Ca2Li2STeF2 [P4mm] / DFT-LDA / volume per atom 16 Å^3/atom
ordered Hg$_{0.8}$Zn$_{0.2}$Se [R$\bar{3}$m, #166] / GGA-PBEsol / volume per atom 22 Å^3/atom
ScKSSe [R3m, #160] / SCAN+rVV10 / volume per atom 24 Å^3/atom
Mo2Al3 [I4/mmm], +1.2% biaxial strain in the (001) plane / r2SCAN meta-GGA / volume per atom 15 Å^3/atom
AlCuAgHf [F$\bar{4}$3m, #216] / SCAN / volume per atom 16 Å^3/atom
MoNb$_{2}$SiGe$_{5}$ [C2, #5] / HSE06 hybrid DFT / volume per atom 15 Å^3/atom
BiGd$_{4}$SbC$_{4}$ [P4/mmm, #123] / HISS / volume per atom 21 Å^3/atom
Ni$_{5}$Fe$_{3}$ [Cmmm, #65] / r2SCAN meta-GGA / volume per atom 11 Å^3/atom
W$_{3}$HfC$_{2}$N$_{2}$ [C2/m, #12] / PET-OMat-S (machine-learned potential) / volume per atom 11 Å^3/atom
Cu$_{2}$LuYTe$_{4}$ [P2/m, #10] / AM05 / volume per atom 27 Å^3/atom
ordered TaPdGe$_{0.5}$Si$_{0.5}$ [Pmc2$_{1}$, #26] / PET-OMat-S (machine-learned potential) / volume per atom 16 Å^3/atom
CuAlSSe [Pc], P1 order with 50% unlike pairs / HSE06 hybrid DFT / volume per atom 20 Å^3/atom
Al$_{2}$Rh$_{3}$Pt$_{3}$ [Pmmm, #47] / MACE-MPA-0 (machine-learned potential) / volume per atom 15 Å^3/atom
IrN [F-43m] / r2SCAN meta-GGA / volume per atom 12 Å^3/atom
Bi$_{3}$Ba$_{6}$O$_{2}$ [I4/mmm, #139] / r2SCAN meta-GGA / volume per atom 37 Å^3/atom
TiW$_{3}$Zr$_{2}$C$_{6}$ [P4mm, #99] / PET-OMat-S (machine-learned potential) / volume per atom 11 Å^3/atom
MnFe2Al3 [Cmmm], at 4 GPa / WC / volume per atom 12 Å^3/atom
NiMn$_{2}$Ge [P4/mmm, #123] / GGA-PBEsol / volume per atom 12 Å^3/atom
C$_{6}$Cl$_{2}$N$_{2}$S$_{4}$ [P2$_{1}$/c, #14], +1.2% (001) biaxial strain / HSE06+D3 / volume per atom 18 Å^3/atom; vs expt.: unstrained C6Cl2N2S4 (P21/c): volume = 16.90 Å³/atom (293 K, diffraction)
In2NSb [R3m] / PET-OMat-S (machine-learned potential) / volume per atom 25 Å^3/atom
Mn$_{2}$CaO$_{5}$ [Pmmn, #59], +3% axial strain in the [001] direction / r2SCAN meta-GGA / volume per atom 11 Å^3/atom
Ni$_{3}$Pt$_{5}$Co$_{2}$ [C2/m, #12], +0.8% (001) biaxial strain / GGA-PBEsol / volume per atom 13 Å^3/atom
4H-Ag [P63/mmc], -1% uniaxial strain along [0001] / revTPSS / volume per atom 17 Å^3/atom; vs expt.: unstrained Ag (P63/mmc): volume = 18.04 Å³/atom (diffraction)
Sr4CuAuAs2 [P4/mmm], P4/mmm order with 33% unlike pairs / SevenNet-l3i5 (machine-learned potential) / volume per atom 28 Å^3/atom
Pt$_{9}$Pd$_{3}$Sc$_{2}$Mg$_{2}$ [Fmm2, #42] / r2SCAN meta-GGA / volume per atom 15 Å^3/atom
RhRu [P$\bar{3}$m1, #164], +2% axial strain in the [11$\bar{2}$0] direction / MACE-MPA-0 (machine-learned potential) / volume per atom 14 Å^3/atom
Au$_{3}$CuEu$_{2}$Si$_{4}$ [C222, #21] / PET-OMat-S (machine-learned potential) / volume per atom 19 Å^3/atom
IrBa$_{2}$O$_{4}$ [I4/mmm, #139] / PET-OMat-S (machine-learned potential) / volume per atom 16 Å^3/atom
Al$_{2}$HgPo$_{4}$ [I$\bar{4}$, #82] / GGA-PBEsol / volume per atom 34 Å^3/atom
ordered Li$_{2}$Sn$_{0.5}$Si$_{0.5}$S$_{3}$ [Cm, #8] / PET-OMat-S (machine-learned potential) / volume per atom 21 Å^3/atom
U$_{3}$Si [I4/mcm, #140], +2.4% (100) biaxial strain / GGA-PBEsol / volume per atom 19 Å^3/atom; vs expt.: unstrained U3Si (I4/mcm): volume = 19.77 Å³/atom (diffraction)
In$_{4}$Pt$_{3}$Pd [Im$\bar{3}$m, #229] / CHGNet 0.3.0 (machine-learned potential) / volume per atom 18 Å^3/atom